First-principles data

tetragonal S1 Se1 (space group P4/mmm) by rev-vdW-DF2 => N(E) within ~0.4 eV of EF 0.526 states/eV per atom
trigonal Pt3 Se10 Ti2 (space group P-3m1), neutral V_Ti, 45-atom supercell by GFN1-xTB (tight binding) => N(E) within ~0.4 eV of EF 0.682 states/eV per atom
trigonal ordered Hf1.5Ti0.5AlC (space group P3m1), W_Ti, 1/4 substitution by r²SCAN => N(E) within ~0.4 eV of EF 0.317 states/eV per atom
tetragonal Be2 Ca1 Ge2 (space group P4/nmm), neutral V_Ge (4-fold site), 30-atom supercell by revTPSS => N(E) within ~0.4 eV of EF 0.164 states/eV per atom
trigonal Mo1 N2 Ta1 (space group P3m1), P_N (site 2 of 4), 1/16 substitution by r²SCAN+rVV10 => N(E) within ~0.4 eV of EF 0.307 states/eV per atom
TaTi3Si4 (space group Pmmm), neutral Ta-on-Si antisite (site 1 of 2), 32-atom cell by GGA-PBEsol => N(E) within ~0.4 eV of EF 0.635 states/eV per atom
La2AgCuSb4 (space group P-4m2), neutral Cu vacancy, 32-atom cell by GGA-PBE => N(E) within ~0.4 eV of EF 0.348 states/eV per atom
honeycomb Na2IrO3 by GGA-PBE => N(E) within ~0.4 eV of EF 0.455 states/eV per atom, spin polarization near EF -46.39 %, largest single-site spin moment (m_max) 0.625 μB; vs lab value: ordered moment = 0.22 μB (for Ir, at a low temperature, by neutron diffraction, on a single crystal)
cubic Ag3 Li1 (space group Pm-3m) by GGA-PBEsol (remark: doubtful) => N(E) within ~0.4 eV of EF 0.315 states/eV per atom
D022 VAl3 (space group I4/mmm) by optB88-vdW => N(E) within ~0.4 eV of EF 0.256 states/eV per atom
tetragonal ordered LiGaSi0.5Ge0.5 (space group P-4m2) by optB88-vdW => N(E) within ~0.4 eV of EF 0.050 states/eV per atom
MoN (space group P63/mmc), neutral Mo vacancy (site 2 of 2), 32-atom cell by LDA (VWN) => N(E) within ~0.4 eV of EF 0.403 states/eV per atom
BaCuP (space group P63/mmc), Zn substituting for Cu, 25% Zn by PW91 => N(E) within ~0.4 eV of EF 0.335 states/eV per atom
tetragonal Ni (space group I4/mmm), neutral H_i, +1.5% biaxial strain in the (001) plane, 27-atom supercell by GGA-PBE => N(E) within ~0.4 eV of EF 1.504 states/eV per atom, spin polarization near EF -67.51 %, net μ_spin per cell 16.75 μB, largest single-site spin moment (m_max) 0.667 μB
PbSiGe2 (space group P1), neutral H interstitial, 32-atom cell by GGA-PBEsol (remark: doubtful) => N(E) within ~0.4 eV of EF 0.151 states/eV per atom
orthorhombic Au3 Ga3 Sb2 (space group Pmm2) by GGA-PBEsol => N(E) within ~0.4 eV of EF 0.376 states/eV per atom
tetragonal Ge2 La1 Pd2 (space group I4/mmm), neutral O_i, 25-atom supercell by GGA-PBE => N(E) within ~0.4 eV of EF 0.531 states/eV per atom
RuCuAl2 (space group Cmme), Pd substituting for Cu, 1 in 8 by DFT-LDA => N(E) within ~0.4 eV of EF 0.480 states/eV per atom
orthorhombic O8 Ti1 V1 W2 (space group Immm) by r²SCAN (remark: not the ground state) => N(E) within ~0.4 eV of EF 0.271 states/eV per atom, spin polarization near EF 47.70 %, largest single-site spin moment (m_max) 1.505 μB
HfSTe (space group P3m1), neutral S vacancy, 27-atom cell by GGA-PBE (remark: doubtful) => N(E) within ~0.4 eV of EF 0.356 states/eV per atom
bcc Mo, W_Mo, 1/32 substitution by GGA-PBEsol => N(E) within ~0.4 eV of EF 0.634 states/eV per atom
orthorhombic ordered W0.5Mo0.5 (space group Cmme), neutral H_i, 36-atom supercell by GGA-PBEsol => N(E) within ~0.4 eV of EF 0.547 states/eV per atom
Ta3Nb3CN5 (space group P4mm) by GGA-PBE => N(E) within ~0.4 eV of EF 0.398 states/eV per atom
PtPBr (space group P3m1), S substituting for Br, 1 in 9 by rev-vdW-DF2 => N(E) within ~0.4 eV of EF 0.247 states/eV per atom